Calculated properties

With LDA, we obtain for wurtzite zinc(II) oxide (+1% uniaxial strain along [11-20]) an average volume per atom of 12 Å³ per atom. When unstrained ZnO (P63mc) is measured, the volume is 11.80 Å³/atom (diffraction).

With GGA-PBEsol, we obtain for rhombohedral RuPt (space group R-3m, rhombohedral) (+1% biaxial strain in the (0001) plane) an average volume per atom of 14 Å³ per atom.

With GGA-PBEsol, we obtain for Mg2PtAg (space group P4/mmm) an average volume per atom of 17 Å³ per atom.

Calculations on tetragonal PbCdS2 (space group I4/mcm, tetragonal) (at 1.5 GPa) with GGA-PBE yield an average volume per atom of 23 Å³ per atom.

Calculations on tetragonal In5AlN6 (space group P-4m2, tetragonal) (+1.5% biaxial strain in the (001) plane) with r²SCAN yield an average volume per atom of 15 Å³ per atom.

With SevenNet-l3i5 (machine-learned potential), we obtain for cubic Fe2IrGa (space group Fm-3m, cubic) an average volume per atom of 14 Å³ per atom.

With r²SCAN+rVV10, we obtain for hexagonal ReSSe (space group P-6m2, hexagonal) an average volume per atom of 19 Å³ per atom.

Calculations on monoclinic Pb2OF5 (space group C2/m, monoclinic) with GGA-PBEsol yield an average volume per atom of 16 Å³ per atom.

With PBE+D3, we obtain for monoclinic ordered InP0.5As0.5 (space group Cm, monoclinic) an average volume per atom of 28 Å³ per atom.

With GGA-PBEsol, we obtain for GeSnMgO3 (space group Pmm2) (at 12 GPa) an average volume per atom of 12 Å³ per atom.

With GGA-PBE, we obtain for tetragonal GaBP2 (space group P-4m2, tetragonal) an average volume per atom of 16 Å³ per atom.

With r²SCAN, we obtain for fcc copper an average volume per atom of 11 Å³ per atom. Measurements on it find a volume of 11.81 Å³/atom (diffraction).

With PET-MAD-S 1.6 (machine-learned potential), we obtain for trigonal Na2InClBr2 (space group P3m1, trigonal) an average volume per atom of 28 Å³ per atom.

Calculations on Cu2InAlSe4 (space group I-4) (+3% uniaxial strain along [100]) with PET-OMat-S (machine-learned potential) yield an average volume per atom of 24 Å³ per atom.

Calculations on A15 Mo3Ga with r²SCAN yield an average volume per atom of 15 Å³ per atom. In experiments on it, the volume is 15.06 Å³/atom (40 K, diffraction).

With CHGNet 0.3.0 (machine-learned potential), we obtain for trigonal SrAl2Si2 (space group P-3m1, trigonal) (+1% uniaxial strain along [0001]) an average volume per atom of 23 Å³ per atom.